| Crystal | Space group | Case | Theory | Remark | Highest Γ-point phonon frequency [cm^-1] | measured |
|---|---|---|---|---|---|---|
| RbKMgO2 | I4mm | - | PBEsol | without LO-TO splitting | 792 | - |
| GeSe | I4/m | - | r²SCAN+rVV10 | without LO-TO splitting | 249 | GeSe (gamma, hexagonal layered, P63mc): highest zone-centre phonon 269 cm⁻¹ (Raman spectroscopy) |
| Mg3Ga | Pm-3m | - | LDA | without LO-TO splitting | 281 | - |
| ScCuSe2 | P-421m | constrained to the ScCuS2 lattice | GAM | without LO-TO splitting | 263 | - |
| HfWSn | I4/mmm | - | N12 | without LO-TO splitting | 214 | - |
| ordered GaSb0.75P0.25 | P-43m | uniaxial strain ∥ [111]: -3% | r2SCAN | without LO-TO splitting | 329 | - |
| LaAuO2 | R-3m | (0001) biaxial strain, ε = +1.5% | HSE06 | without LO-TO splitting | 638 | - |
| MgGe4Se5 | C2/m | - | SevenNet-l3i5 (machine-learned potential) | without LO-TO splitting | 188 | - |
| Ca3VO4 | P2/c | - | PET-OMat-S (machine-learned potential) | without LO-TO splitting | 480 | - |
| Ti3ReAu2 | P4/mmm | - | PET-OMat-S (machine-learned potential) | without LO-TO splitting | 298 | - |
| Ca2ZrSnN4 | P2/m | at a pressure of 6 GPa | HSE06 | without LO-TO splitting | 658 | - |
| AuNiO2 | R-3m | - | SevenNet-0 (machine-learned potential) | without LO-TO splitting | 524 | - |